Calculated properties

crystal	symmetry	expt.	method	remark	result
monoclinic F4 K1 Tc1	No. 14	-	a study of an altermagnet's splitting in HSE06 (with r2SCAN+rVV10's k-mesh correction)	-	mean altermagnetic spin-splitting energy calculated with the HSE06 hybrid functional 0.029 eV
rhombohedral I2 Mo3 Se2	No. 146	-	r²SCAN	-	calculated band gap 1.42 eV
NaV2O4	C2/m	-	r2SCAN+U	the magnetic order is undecided	maximum local magnetic moment 1.42 Bohr magnetons; μ_0M_s 0.42 T; lowest energy among non-FM spin configurations, referenced to FM 0.0 meV per magnetic atom
CsCl-type RuSi	No. 221	density 8.5 g/cm³ (β, B2)	GGA-PBE	-	theoretical density 8.47 g/cc; E_compound − E_competing phases 7 meV/atom; E_coh 6.29 eV per atom; D(EF) 0.135 per eV per atom
orthorhombic Ag1 F3 H1	No. 62	-	r²SCAN	-	cell volume per atom 11.9 Å³ per atom
monoclinic Cr2 F5	No. 15	volume 12.87 Å³/atom (diffraction)	r2SCAN+U	-	cell volume per atom 12.8 Å³ per atom
CdMn2O4	I41/amd	-	GGA-PBE	-	total magnetic moment per atom 0.00 μ_B/atom
Rb2O	I41/amd	-	r2SCAN+rVV10	-	total magnetic moment per atom 0.00 μ_B/atom
rhombohedral O8 Rb3 Ru2	No. 166	-	r²SCAN	the magnetic order is undecided	total magnetic moment per atom 0.23 μ_B/atom
monoclinic Au3 Er11	No. 11	-	r²SCAN	-	cell volume per atom 27.2 Å³ per atom
NaLiBa2	Pm-3m	-	r²SCAN	-	cell volume per atom 48.3 Å³ per atom
tetragonal In1 Ti2	No. 139	-	r²SCAN	-	total magnetic moment per atom 0.00 μ_B/atom